First-principles data

r2SCAN predicts that ordered Sc$_{0.8}$In$_{0.2}$N (No. 87) has a m$_e$* of 0.52 m0.

TASK gives C$_6$H$_8$As$_2$ (No. 14) a m$_e$* of 0.44 m0.

r2SCAN gives m-O$_2$Zr (-4.5% uniaxial strain along [001]) (remark: doubtful) a m$_e$* of 1.63 m0.

PBEsol predicts that monoclinic AlNbO$_4$ (No. 12) (+1.6% uniaxial strain along [010], other dimensions held) (remark: doubtful) has a m$_e$* of 1.29 m0.

HSE06 predicts that Na2Li2MgZnTe4 (Cm) (+2.4% uniaxial strain along [010]) has a m$_e$* of 0.19 m0.

r2SCAN+D3(BJ)-ATM+SOC gives C$_{12}$H$_{24}$N$_2$Se$_2$ (No. 2) a m$_e$* of 3.27 m0.

LDA gives Ge2N2O (Cmc21) (-2% uniaxial strain along [010]) a m$_e$* of 0.35 m0.

MS2 predicts that H8N2ClF (F-43m) has a m$_e$* of 0.45 m0.

PBEsol predicts that Cu6SnMoS8 (F-43m) (+3.6% shear strain between [110] and [001]) has a m$_e$* of 0.15 m0.

HSE06 gives MgMn$_5$Te$_6$ (No. 156) a m$_e$* of 2.05 m0.

HSE06 predicts that Na$_2$Se$_4$SiZn (No. 82) (at 4 GPa) has a m$_e$* of 0.22 m0.

In experiments on unstrained Si (Fd-3m), the electron mass is 0.26 mₑ (a conductivity mass). LDA gives open-framework Si (Si24) (+1.6% uniaxial strain along [001], other dimensions held) (remark: doubtful: the result may have an error that comes from the set-up or the analysis) a m$_e$* of 0.28 m0.

vdW-DF3-opt1 gives SrS3 (Aea2) (+2.4% biaxial strain in the (001) plane) (remark: doubtful: the result may have an error that comes from the set-up or the analysis) a m$_e$* of 0.82 m0.

LDA gives Al$_2$AuCuTe$_4$ (No. 82) (at 2 GPa) a m$_e$* of 0.07 m0.

HSE06 predicts that C$_4$CoN$_4$Se$_4$Zn (No. 82) has a m$_e$* of 1.62 m0.

HSE06+D3(BJ) predicts that I$_4$SW (No. 2) (remark: doubtful) has a m$_e$* of 2.08 m0.

When unstrained CdS (P63mc) is measured, the electron mass is 0.2 m_e (0 K). HSE06 predicts that cubic CdS (No. 216) (+3% uniaxial strain along [110], other dimensions held) has a m$_e$* of 0.16 m0.

r2SCAN predicts that Ge$_6$SSe$_3$Te$_2$ (No. 156) (+3% biaxial strain in the (0001) plane, other dimensions held) has a m$_e$* of 0.28 m0.

r2SCAN predicts that TiSSe (I212121) has a m$_e$* of 1.22 m0.

N12 gives AgCa$_2$GaTe$_4$ (No. 121) a m$_e$* of 0.20 m0.

GLLB-SC predicts that SiGeO4 (I-4) (+5.4% shear strain between [100] and [001]) has a m$_e$* of 0.61 m0.

In experiments on SSn (Pnma), the electron mass is 0.45 m_e (density-of-states, approximate). r2SCAN-L gives SSn (No. 11) a m$_e$* of 0.25 m0.

TASK gives Hg$_3$PbS$_4$ (No. 215) a m$_e$* of 0.44 m0.

rev-vdW-DF2 predicts that C$_4$Cl$_3$CoO$_4$Pb (No. 146) has a m$_e$* of 2.13 m0.